DFT results

monoclinic indium gallium aluminum nitride In2GaAlN4 (Pm, monoclinic); HSE06; calculated band gap 2.1 eV
Pb2SSe (P4/nmm), (100) surface, 4.2 Å film; HSE06@PBE; calculated band gap 2.2 eV; vs measured: bulk PbS0.5Se0.5 (alloy, Fm-3m): band gap 0.33 eV (300 K)
rhombohedral InB2N3 (R-3c, rhombohedral); r2SCAN; calculated band gap 2.5 eV
rhombohedral NbSTe (R3m, rhombohedral), freestanding sheet, 1L; LDA (VWN); calculated band gap 0.0 eV
monoclinic yttrium niobium oxide YNbO4 (P2/c, monoclinic); HSE06@PBE; calculated band gap 5.4 eV; vs measured: YNbO4 (monoclinic fergusonite, C2/c): band gap 4.55 eV (powder, UV-vis diffuse reflectance)
RhCo (R-3m), (11-20) surface, 7.8 Å film; PBE+D2; calculated band gap 0.0 eV
monoclinic WMoS3Se (Cm, monoclinic), freestanding sheet, 2L; HSE06@PBE; calculated band gap 1.6 eV
CsK3Li2La2Cl12 (P-4m2); HSE06@PBE (remark: doubtful: the result may have an error that comes from the set-up or the analysis); calculated band gap 8.2 eV